Calculated properties

GLLB-SC run on carbon dioxide [P4_2/mnm, #136], under an applied pressure of 3 GPa finished: calculated minimum direct energy gap = 11.27 eV
HSE06 hybrid DFT run on AgCd2GaS4 [Pmn2_1, #31], ε_biax = -4.5% in the (001) plane, all other strains zero finished: calculated minimum direct energy gap = 2.362 eV; vs expt.: unstrained AgCd2GaS4 (Pmn21): band gap 2.28 eV (single crystal, 297 K, optical absorption edge)